Calculated properties

Co$_3$Cu$_2$ intermetallic (P$\bar{3}$m1) (uniaxially strained by +3.6% along [0001]) was studied in r2SCAN, where its magnetic moment equals 1.04 μB per atom. Experimentally, Fe3Pt (Pm-3m) has a saturation moment per atom of 2.15 μB. Within LDA (VWN), L12 Fe$_3$Pt (Pm$\bar{3}$m) is found to have a magnetic moment of 2.06 μB per atom. Within revPBE, AgMnF4 (No. 215) is found to have a magnetic moment of 0.00 μB per atom. Co1 Na5 O2 S1 (P4/mmm) ((001)-plane biaxial strain: -0.5%) was studied in vdW-DF-cx, where its magnetic moment equals 0.22 μB per atom. the lithium manganese arsenide LiMnAs (P4/nmm) (uniaxially strained by -1% along [110]) was studied in PBEsol, where its magnetic moment equals 0.51 μB per atom. Within PBE, the manganese palladium bismuth antimonide Mn$_3$Pd$_2$BiSb (Fd$\bar{3}$m) is found to have a magnetic moment of 0.00 μB per atom. Within PBEsol, the cadmium chromium germanide Cd$_2$CrGe$_2$ (Imm2) (in the unit cell of Hg$_2$CrGe$_2$) is found to have a magnetic moment of 0.74 μB per atom. Within PBE, MnCoNi$_6$ intermetallic (P4/mmm) (under +1.5% shear between [100] and [001]) is found to have a magnetic moment of 1.14 μB per atom.